Calculated properties

compound  symmetry  system  theory  remark  result  experiment
NbW3S3Se5  P3m1  -  r²SCAN+D3(BJ)  -  electronic density of states near the Fermi level (within about 0.4 eV) 0.243 states/eV per atom  -
C8H6N2O2S4  P-1  -  r²SCAN+D3(BJ)  -  volume 12.2 Å^3/atom  volume 12.81 Å³/atom (298 K, diffraction)
CoNiSc$_6$  Pmmm  [010] axis strained by +2.4%, remaining dimensions unchanged  PBEsol  -  nearest-neighbor distance averaged over all atoms 2.805 Å; minimum distance from Sc to its nearest neighbors 2.686 Å; first-shell Sc bond distance (max.) 3.327 Å  -
F$_6$NiRh  P$\bar{3}$1c  -  r2SCAN  -  magnetic moment 0.38 μB/atom  -
Se$_5$Sn$_3$Te  Cm  -  rev-vdW-DF2  -  density 6.133 g/cc; nearest-neighbor distance averaged over all atoms 2.799 Å; unit-cell parameter a 12.10 Å; b lattice parameter 3.933 Å; lattice parameter c 10.54 Å; angle β between the conventional lattice vectors a and c 108.4 °  -
bismuth telluride  R$\bar{3}$m  under 2 GPa pressure  MS-B86bl  -  volume 31.6 Å^3/atom  Bi2Te3 (R-3m) at ambient pressure: volume 33.95 Å³/atom (diffraction)
W3Au  Pm-3n  -0.8% uniaxial strain along [111]  r²SCAN+SOC  -  energy difference ΔE with respect to the unstrained lattice 0.256 meV per atom; uniaxial stress (+ tensile, − compressive) -0.651 GPa  -
AlCFeSc$_2$  P4/mmm  under 6 GPa pressure  r²SCAN+rVV10  -  electronic density of states near the Fermi level (within about 0.2 eV) 0.466 states/eV per atom  -
Ag$_3$F$_7$Ti  Cm  -  PBEsol  -  volume 14.3 Å^3/atom  -
HfNW$_2$  P4/nmm  -  PET-OMAD-S (machine-learned potential)  -  volume 13.7 Å^3/atom  -
hexagonal diamond silicon  P6$_3$/mmc  -  MS0  -  calculated direct gap E$_g$,dir 1.869 eV  Si (Fd-3m): smallest direct gap 3.4 eV (298 K, at Γ)
Ru3Co4Ni  Pm  -  r2SCAN  doubtful: it includes the strain energy of another functional's geometry  formation energy per atom 0.19 eV/atom  -